First-principles data

According to SevenNet-l3i5 (machine-learned potential), InZnCoZr (#216) has a polycrystalline P-wave velocity of 4.265 km/s, a transverse elastic wave velocity in the polycrystal of 1.506 km/s and a θD^el of 200.3 K. According to vdW-DF3-opt2, Ir2PdGa3 (P4/mmm) has an electronic density of states near the Fermi level (within about 0.2 eV) of 0.263 states/eV per atom. According to rVV10, TiHf₂Se₄Te₂ (#156) (+6.75% shear deformation between [112̄0] and [0001]) (remark: without LO-TO splitting) has a top zone-centre optical mode of 265 1/cm. At the GGA-PBEsol level, AuRbKBr₃F (#6) shows a bulk modulus K of 14 GPa. According to MACE-MPA-0 (machine-learned potential), SnZn₂SiN₄ (#82) (remark: without LO-TO splitting) has a top zone-centre optical mode of 733 1/cm. At the GGA-PBEsol level, CaTe (#194) (under a pressure of 1.5 GPa, initially wurtzite-type) shows a volume of 36.9 Å3/atom. Experimentally, CaTe (Fm-3m) at ambient pressure has a volume of 31.93 Å³/atom (diffraction). At the GGA-PBEsol level, CdMgO₂ (#166) (biaxially strained by +2.4% in the (0001) plane, cell otherwise fixed) shows an E_strained − E_unstrained of 12.39 meV per atom and a direction-averaged in-plane stress σip (positive for tension) of 7.294 GPa. According to GGA-PBEsol, Zn₂Cd₂Be₃S₇ (#160) has an electron band mass of 0.26 m_e. At the r²SCAN+D3(BJ) level, MgBa₂H₆ (#225) shows a theoretical direct gap Eg,dir of 2.969 eV. According to PET-OMAD-S (machine-learned potential), beta-W-type InNb₃ (-0.5% (110) biaxial strain) has a volume of 18.2 Å3/atom. Measurements on unstrained InNb3 (Pm-3n) find a volume of 18.64 Å³/atom (diffraction). At the r²SCAN level, Ag₄PtPd₄ (#139) shows a lowest optical phonon frequency at Γ (imaginary shown as negative) of 100.9 1/cm. At the PET-MAD-S 1.6 (machine-learned potential) level, RaP₂O₆ (#162) shows a volume of 12.3 Å3/atom. According to r²SCAN, CuScCaTe₃ (#11) has an average of the 10 shortest interatomic distances from the Ca site of 3.382 Å. According to r²SCAN, PbCdLi₂O₄ (#121) has a formation energy of -1.46 eV atom⁻¹. At the GGA-PBEsol level, L10 MnPd (P4/mmm) (-1.5% uniaxial strain along [110]) shows an electronic density of states near the Fermi level (within about 0.4 eV) of 0.552 states/eV per atom, a highest Γ-point phonon frequency of the simulation cell of 225.7 1/cm, a maximum atom-resolved spin moment of 3.830 Bohr magnetons, an E_strained − E_unstrained of 1.863 meV per atom and a uniaxial stress (tension positive) of -2.568 GPa. When unstrained MnPd (CuAuI type, P4/mmm) is measured, the ordered moment is 4.4 μB (for Mn, 298 K, neutron diffraction). According to r²SCAN+D3(BJ), CuSiO₃ (#51) (+0.5% (001) biaxial strain) (remark: not the ground state) has an a-axis lattice constant of 8.642 Å, a length of lattice vector b of 2.843 Å, a lattice parameter c of 4.591 Å, a mass density of 4.111 g/cm3, a mean nearest-neighbor separation of 1.684 Å and a shortest O–neighbor distance in the first coordination shell of 1.615 Å. Experimentally, CuSiO3 (orthorhombic, CuGeO3 type, Pmma) has a = 8.774, b = 2.833, c = 4.636 Å (powder, standard setting, X-ray diffraction, on the paper's own axes).